At the HSE06+D3 level, C5H5ClIN [P21/m] (-0.75% uniaxial strain along [001]) shows an atomic volume of 14 Å³/atom. When unstrained C5H5ClIN (P21/m) is measured, the volume is 14.63 Å³/atom (295 K, diffraction).
According to MACE-MPA-0 (machine-learned potential), Ag2AuCu5 [Imma] has an atomic volume of 14 Å³/atom.